| formula | space group | system | measured | functional | remark | result |
|---|---|---|---|---|---|---|
| y-Y<sub>2</sub>Si<sub>2</sub>O<sub>7</sub> | - | - | volume = 12.79 Å³/atom (diffraction) | r2SCAN meta-GGA | - | cell volume per atom 12.9 Å3/atom |
| FeSc<sub>2</sub>BaO<sub>6</sub> | #148 | - | - | CHGNet 0.3.0 (machine-learned potential) | - | cell volume per atom 14.3 Å3/atom |
| MoMgN<sub>2</sub> | #166 | - | MoMgN2 (P63/mmc): volume = 9.68 Å³/atom (298 K, diffraction) | r2SCAN+D3(BJ) | - | cell volume per atom 9.7 Å3/atom |
| AuBiTe | C2/c | +2.4% biaxial strain in the (001) plane | - | r2SCAN+D3(BJ)-ATM | - | E<sub>strained</sub> − E<sub>unstrained</sub> 7.960 meV atom⁻¹; average in-plane stress (tensile positive) 1.718 GPa |
| BaSrAu2S2H2 | P4mm | - | - | r2SCAN meta-GGA | - | m<sub>h</sub>* (harmonic average over directions) 0.950 m₀ |
| Ga3NAs2 | P3m1 | - | - | r2SCAN meta-GGA | - | density of states N(E) averaged over approximately E<sub>F</sub> ± 0.4 eV 0.075 states/eV per atom |
| Ti3VCrN5 | R3m | -1% biaxial strain in the (0001) plane | - | PET-OMat-S (machine-learned potential) | - | cell volume per atom 9.2 Å3/atom |
| CsGaSe3 | Cc | +4.5% shear strain between [100] and [010] | - | PET-OMat-S (machine-learned potential) | - | E<sub>strained</sub> − E<sub>unstrained</sub> 0.806 meV atom⁻¹; tangential stress 0.170 GPa |
| VNbTaO<sub>6</sub> | #8 | magnetic ordering: 120° spiral | - | WC | - | largest atomic spin magnetic moment 1.962 μB; E − E(FM start) 6.786 meV per V atom |
| trirutile-type TiLi<sub>2</sub>F<sub>6</sub> | - | - | - | GW (G₀W₀@HSE06) | - | calculated direct gap E<sub>g</sub>,dir 9.663 eV |
| CoNi5In2 | I4/mmm | - | - | DFT (PBEsol) | - | shear sound speed (polycrystalline) 2.733 km/s; Θ<sub>D</sub> (elastic) 392.5 K |
| AuAg<sub>2</sub>Pt<sub>3</sub>Mg<sub>6</sub>Ba<sub>3</sub> | #42 | (010) biaxial strain, ε = +3% | - | OFR2 | doubtful: the average over energy may be far from the value at the Fermi level itself, and can even change the other way | density of states N(E) averaged over approximately E<sub>F</sub> ± 0.4 eV 0.441 states/eV per atom |
| Be<sub>3</sub>MgPo<sub>4</sub> | #215 | - | - | revM11 | - | calculated direct gap E<sub>g</sub>,dir 5.832 eV |
| C<sub>4</sub>H<sub>10</sub> | #14 | - | - | mTASK | doubtful | m<sub>h</sub>* (harmonic average over directions) 4.045 m₀ |
| Mg4Cu2S5O | C2/m | - | - | SevenNet-0 (machine-learned potential) | - | heat of formation -0.93 eV per atom |
| Sr2Bi2O2S3 | C2/m | - | - | DFT (PBEsol) | - | m<sub>h</sub>* (harmonic average over directions) 0.514 m₀ |
| β-CdUO<sub>4</sub> | - | [001] axis strained uniaxially by +1.6% | - | BEEF-vdW | - | calculated direct gap E<sub>g</sub>,dir 1.944 eV |
| P | #166 | - | P (Cmce): volume = 19.03 Å³/atom (293 K, diffraction) | MACE-MPA-0+D3(BJ) (machine-learned potential) | - | cell volume per atom 24.7 Å3/atom |
| Cr<sub>3</sub>Ta<sub>3</sub>C<sub>2</sub>N<sub>4</sub> | #156 | - | - | MS-B86bl | - | cell volume per atom 10.0 Å3/atom |
| Hf<sub>2</sub>ZrSe<sub>6</sub> | #162 | - | - | r2SCAN+D3(BJ) | - | heat of formation -1.57 eV per atom |
| Zn<sub>4</sub>N | #221 | - | - | r2SCAN+SOC | - | density of states N(E) averaged over approximately E<sub>F</sub> ± 0.2 eV 0.296 states/eV per atom |
| Co<sub>2</sub>TiGe | #221 | - | Co2TiGe (Fm-3m): saturation moment per atom = 0.5 μB (low temperature compared to Tc, SQUID magnetometry) | r2SCAN meta-GGA | - | total magnetic moment per atom 0.50 μ_B/atom |
| MgAl2GeO6 | R3 | - | - | HSE06+BSE | - | 589 nm refractive index with excitonic contributions included 1.879 |
| CoMn<sub>7</sub> | #166 | - | - | SevenNet-0 (machine-learned potential) | - | cell volume per atom 11.0 Å3/atom |
| CoPd<sub>2</sub>Mn | #139 | - | - | DFT-LDA | - | total magnetic moment per atom 1.45 μ_B/atom |
| LaZnAg3Si2 | Amm2 | - | - | DFT (PBEsol) | doubtful: the k-mesh, or the interpolation on it, may be too coarse | density of states N(E) averaged over approximately E<sub>F</sub> ± 0.2 eV 0.328 states/eV per atom |
| C<sub>8</sub>H<sub>6</sub>N<sub>2</sub>O<sub>2</sub>Te<sub>4</sub> | #2 | - | - | r2SCAN+D3(BJ) | - | unit-cell parameter a 4.190 Å; b lattice parameter 6.836 Å; lattice constant c 11.69 Å; density 3.478 g/cm³; average nearest-neighbour interatomic distance 1.364 Å; minimum first-shell coordination distance d<sub>min</sub> of H 1.086 Å |
| Ir<sub>2</sub>Sr<sub>2</sub>GeSi | #99 | - | - | DFT-LDA | doubtful: it relaxed to a cell whose proportions differ from the given one's by over 8% | cell volume per atom 22.2 Å3/atom |
| Cr2Ir | Cmcm | +1.5% biaxial strain in the (001) plane | - | r2SCAN meta-GGA | - | E<sub>strained</sub> − E<sub>unstrained</sub> 6.715 meV atom⁻¹; average in-plane stress (tensile positive) 5.560 GPa |
| AlPt<sub>2</sub>Nb | #225 | - | - | BLYP | - | heat of formation -0.67 eV per atom |
| GaLaO<sub>3</sub> | #74 | - | GaLaO3 (Pnma): bulk modulus = 165 GPa (second-order Birch-Murnaghan fit to published V-P data) | DFT (PBEsol) | - | bulk elastic modulus 179 GPa |
| InSc<sub>2</sub>S | #160 | - | - | MACE-MPA-0 (machine-learned potential) | - | heat of formation -1.14 eV per atom |